O2Zr (space group P4_2/nmc), -2% uniaxial strain along [001]
functional: DFT (PBEsol)
lowest optical phonon at the zone centre (negative if imaginary): 135.9 cm⁻¹
mean lattice thermal conductivity at 300 K: 6.738 W/(m K)
lattice thermal conductivity across the c axis at 300 K: 7.431 W/(m K)
lattice thermal conductivity along the c axis at 300 K: 5.352 W/(m K)
mean lattice thermal conductivity at 300 K with a single isotope of each element: 6.766 W/(m K)
experimental value: unstrained O2Zr (P42/nmc): thermal conductivity = 2.3 W/(m K) (TZP ceramic); unstrained O2Zr (tetragonal, P42/nmc): thermal conductivity = 2.5 W/(m K) (ceramic, 293 K, Y2O3-stabilised (Y-TZP))

AlCu2Ni2 (space group I4/mmm), +2% biaxial strain in the (001) plane, other dimensions held
functional: EAM (force field)
lowest optical phonon at the zone centre (negative if imaginary): 123.3 cm⁻¹

Y2ScCu2AgO6 (space group C2)
functional: r2SCAN meta-GGA
mean electronic relative permittivity: 4.886
long-wavelength refractive index (mean over directions): 2.210

Al2WO6 (space group P-31m)
functional: WC
hole mass (harmonic mean over directions): 0.800 m_e

RuV3 (space group Pm-3n)
functional: PET-OMAD-S (machine-learned potential)
longitudinal speed of sound in a polycrystal: 6.524 km/s
transverse speed of sound in a polycrystal: 3.332 km/s
elastic Debye temperature: 471.7 K

SrPdRuGe2 (space group I-4m2)
functional: HSE06 hybrid DFT
remark: without LO-TO splitting
highest zone-center phonon: 251 cm⁻¹

MoNbPtTi (space group F-43m)
functional: SevenNet-l3i5 (machine-learned potential)
longitudinal speed of sound in a polycrystal: 4.947 km/s
transverse speed of sound in a polycrystal: 1.913 km/s
elastic Debye temperature: 255.7 K

PtS6SnTi (space group R3), at 2 GPa
functional: r²SCAN0
calculated band gap: 2.00 eV

K3LiO2 (space group Pn-3m)
functional: DFT-LDA
highest zone-centre vibration of the computed cell: 385.1 cm⁻¹

Mg3Hf2TiZr3Pd3 (space group Cmm2)
functional: DFT (PBEsol)
remark: doubtful: it relaxed to a cell whose proportions differ from the given one's by over 8%
volume: 19.0 Å³ per atom

GeO4Sr2 (space group P2_1/m), at 2 GPa
functional: DFT (PBEsol)
volume: 15.0 Å³ per atom

Hf2Mn3TiV6 (space group Immm)
functional: r2SCAN meta-GGA
density of states within about 0.4 eV of the Fermi level: 0.977 states/eV per atom
highest zone-centre vibration of the computed cell: 301.1 cm⁻¹
energy of mixing from TiV2Mn and HfV2Mn in the Immm structure: 4.127 meV/atom

AgAu2Ni2Sn (space group Imm2)
functional: PET-OMat-S (machine-learned potential)
volume: 17.0 Å³ per atom

A15 Cr3Si
functional: SevenNet-0 (machine-learned potential)
formation energy: -0.44 eV per atom
experimental value: formation enthalpy = -30 kcal/mol (298 K)

La2PdZnAs2O2 (space group P-4m2)
functional: MS-B86bl
density of states within about 0.2 eV of the Fermi level: 0.445 states/eV per atom

LiSrAs (space group P63/mmc)
functional: DFT (PBEsol)
volume: 23.1 Å³ per atom
experimental value: LiSrAs (Pnma): volume = 23.13 Å³/atom (295 K, diffraction)